First-principles data

## La6C2InSb (Fm-3m, cubic)
PBEsol results
lowest zone-centre optic mode frequency (negative when imaginary): 34.64 cm^-1

## ZrCo2Si2 (I4/mmm, tetragonal)
PBEsol results
calculated band gap: 0.00 eV

## ZnAg2SnS4 (I222)
PET-OMAD-S (machine-learned potential) results
remark: doubtful: it relaxed to a cell whose proportions differ from the given one's by over 8%; without LO-TO splitting
maximum zone-center phonon frequency (no LO-TO splitting): 362 cm^-1

## NiAu2CuIn2 (P3m1, trigonal)
PET-OMat-S (machine-learned potential) results
elastic constant C11: 144.8 GPa
elastic constant C12: 100.8 GPa
elastic constant C13: 77.80 GPa
elastic constant C33: 133.4 GPa
elastic constant C44: 14.79 GPa

## Pt5Pd3 (R-3m, rhombohedral)
SevenNet-0 (machine-learned potential) results
lowest zone-centre optic mode frequency (negative when imaginary): 51.80 cm^-1

## Sc3FeGa3Ge2 (P-62m, hexagonal), under biaxial strain of +1% in the (10-10) plane
r2SCAN results
density of states N(E) averaged over approximately EF ± 0.2 eV: 0.244 states/eV per atom
strain energy: 2.186 meV atom⁻¹
avg. in-plane stress (+ = tension): 2.080 GPa

## C18H10F3NO6S4 (P-1), at 3 GPa
r²SCAN+D3(BJ) results
calculated band gap: 1.05 eV

## MoSeTe (Cm, monoclinic), -1.5% biaxial strain parallel to (100), zero out-of-plane strain
r²SCAN+rVV10 results
remark: doubtful
electron effective mass m*: 0.52 mₑ

## Ca2TiSnO6 (Fm-3m)
r2SCAN results
volume: 12.3 Å³ per atom

## Ta4ReTe10 (Cm, monoclinic), under biaxial strain of +1% in the (001) plane
r2SCAN results
density of states N(E) averaged over approximately EF ± 0.4 eV: 0.472 states/eV per atom

## AlB2-type chromium diboride
BLYP+SOC results
density of states N(E) averaged over approximately EF ± 0.2 eV: 0.863 states/eV per atom
largest local spin magnetic moment μ_spin: 0.810 μB
magnitude of the largest atomic orbital magnetic moment: 0.014 μB
expt.: ordered moment = 0.5 μB (hexagonal C32 (AlB2-type), single crystal, for Cr, neutron scattering)

## AlInSi2Te6 (P312)
LMBJ results
remark: doubtful
hole effective mass (harmonic mean over directions): 0.674 mₑ